Computed values

Compound & Symmetry & Case & Method & V/N [Å³ per atom] & experiment \\
\hline
Ba2ZrPbO6 & P4/mmm & -0.5% biaxial strain in the (110) plane & vdW-DF-C09 & 15 & - \\
ordered Ge$_{0.5}$Si$_{0.5}$O$_{2}$ & P-42$_{1}$m & +2.4% biaxial strain in the (100) plane & PET-OMat-S (machine-learned potential) & 9 & - \\
AgAuHgS$_{4}$Si & I-4 & - & LDA & 21 & - \\
BGaNSb & R3m & at 12 GPa & PBE & 14 & - \\
MoReTe$_{4}$ & Cm & -1.5% uniaxial strain along [010] & PBE+D3(BJ) & 24 & - \\
AgAlCu$_{2}$ & P3m1 & at 2.5 GPa & EAM (force field) & 14 & - \\
ordered MgSn$_{0.5}$Ge$_{0.5}$O$_{3}$ & R3 & -1% biaxial strain in the (11-20) plane & PBE+D3(BJ) & 11 & - \\
Mg2Cd4ZnSe7 & R3m & +3% uniaxial strain along [0001] & PET-OMAD-S (machine-learned potential) & 27 & - \\
AsNb & Fm-3m & - & PET-OMat-S (machine-learned potential) & 19 & AsNb (I41md): volume = 17.39 Å³/atom (diffraction) \\
B$_{7}$N$_{8}$Sb & Cm & -0.75% uniaxial strain along [010] & GFN1-xTB (tight binding) & 11 & - \\
AlAs$_{6}$Ga$_{5}$ & Cm & -0.8% uniaxial strain along [001] & PBEsol & 23 & - \\
ZrSi3O8 & P3m1 & - & LDA & 19 & - \\
GaNi$_{2}$ & Cmmm & - & PBEsol & 12 & - \\
K2PtCl6-type Cl$_{6}$Rb$_{2}$W & - & -1% biaxial strain in the (111) plane & revPBE & 32 & unstrained Cl6Rb2W (Fm-3m): volume = 27.42 Å³/atom (293 K, diffraction) \\
Cd$_{2}$Te$_{3}$Zn & I-4m2 & -3% uniaxial strain along [001] & PBEsol & 32 & - \\
ordered CdS$_{0.25}$Se$_{0.5}$Te$_{0.25}$ & P3m1 & - & PET-MAD-S 1.6 (machine-learned potential) & 29 & - \\